{"compound": "alpha-Ti", "space_group": "P63/mmc", "method": "MEAM (force field)", "volume [A^3/atom]": 17.4, "experimental value": "volume = 17.66 Å³/atom (diffraction)"}
{"compound": "SrMgZnCuSi2", "space_group": "C2/m", "method": "PET-OMat-S (machine-learned potential)", "volume [A^3/atom]": 19.3}
{"compound": "Cs2Sb", "space_group": "Pnma", "method": "r²SCAN", "volume [A^3/atom]": 49.4, "experimental value": "volume = 46.27 Å³/atom (diffraction)"}
{"compound": "Be4Sn4P4BiSb3", "space_group": "P1", "method": "MACE-MPA-0 (machine-learned potential)", "volume [A^3/atom]": 24.0}
{"compound": "orthorhombic antiperovskite Sr3SiO", "method": "MACE-MPA-0 (machine-learned potential)", "volume [A^3/atom]": 25.6, "experimental value": "volume = 25.54 Å³/atom (diffraction)"}
{"compound": "Zr4GaSi", "space_group": "I422", "method": "HSE06", "volume [A^3/atom]": 19.8}
{"compound": "Ta4FeRh", "space_group": "P4/mcc", "method": "PBEsol", "volume [A^3/atom]": 16.0}
{"compound": "CoNiB2", "space_group": "Pmc21", "method": "HSE06", "volume [A^3/atom]": 7.6}
{"compound": "La2PtPdAs2", "space_group": "P-6m2", "method": "MACE-MPA-0 (machine-learned potential)", "volume [A^3/atom]": 22.9}
{"compound": "MnAu5Al", "space_group": "P4/mmm", "method": "MACE-MPA-0 (machine-learned potential)", "volume [A^3/atom]": 18.2}
{"compound": "A15 niobium-germanium", "space_group": "Pm-3n", "method": "r²SCAN", "volume [A^3/atom]": 17.0, "experimental value": "volume = 17.25 Å³/atom (diffraction)"}
{"compound": "Cd2Sn2S3Te", "space_group": "P4mm", "method": "r²SCAN", "volume [A^3/atom]": 24.9}
{"compound": "MoGaO4", "space_group": "I41md", "method": "MACE-MPA-0 (machine-learned potential)", "volume [A^3/atom]": 11.1}
{"compound": "TiVO3", "space_group": "P21/m", "method": "PBEsol", "volume [A^3/atom]": 10.0}
{"compound": "Y3Ni2Si2", "space_group": "Immm", "method": "MACE-MPA-0 (machine-learned potential)", "volume [A^3/atom]": 20.0}
{"compound": "Cd3Y3Au2Ag", "space_group": "P-62m", "method": "r²SCAN", "volume [A^3/atom]": 22.6}
{"compound": "platinum disulfide", "space_group": "C2/m", "method": "rev-vdW-DF2", "volume [A^3/atom]": 19.0, "experimental value": "PtS2 (P-3m1): volume = 18.26 Å³/atom (diffraction)"}
{"compound": "Zn2Ge2P3As", "space_group": "C2", "method": "r²SCAN", "volume [A^3/atom]": 20.5}
{"compound": "Mn4GeS8", "space_group": "F-43m", "method": "r²SCAN", "volume [A^3/atom]": 19.1}
{"compound": "Rh3CrAs4", "space_group": "Pm", "method": "PBEsol", "volume [A^3/atom]": 15.0}
{"compound": "SnSi5C2", "space_group": "Pmm2", "method": "r²SCAN", "volume [A^3/atom]": 14.7}
{"compound": "In3Al2GaAs3Sb3", "space_group": "P31m", "method": "SevenNet-l3i5 (machine-learned potential)", "volume [A^3/atom]": 29.8}
{"compound": "HfZr2S3Se3", "space_group": "Cm", "method": "rev-vdW-DF2", "volume [A^3/atom]": 23.7}
{"compound": "Y6CSe5", "space_group": "C2/m", "method": "r²SCAN", "volume [A^3/atom]": 22.8}
{"compound": "HgZn3SSe3", "space_group": "Cm", "method": "PBEsol", "volume [A^3/atom]": 22.9}
{"compound": "Zn4Al3", "space_group": "P63/m", "method": "SevenNet-l3i5 (machine-learned potential)", "volume [A^3/atom]": 16.1}
{"compound": "TaIr2", "space_group": "P-1", "method": "PBEsol", "volume [A^3/atom]": 15.1}
{"compound": "wurtzite indium nitride", "method": "r²SCAN", "volume [A^3/atom]": 15.6, "experimental value": "volume = 15.39 Å³/atom (diffraction)"}
{"compound": "Ca4AuSnN2", "space_group": "Amm2", "method": "PET-MAD-S 1.6 (machine-learned potential)", "volume [A^3/atom]": 21.0}
{"compound": "MgLaPt2Al2", "space_group": "P-3m1", "method": "r²SCAN", "volume [A^3/atom]": 19.8}
{"compound": "Cr2Co", "space_group": "I4/mmm", "method": "MEAM (force field)", "remark": "doubtful: it relaxed to a cell whose proportions differ from the given one's by over 8%", "volume [A^3/atom]": 11.7}
{"compound": "CdZn2SSe2", "space_group": "Cm", "method": "WC", "volume [A^3/atom]": 23.6}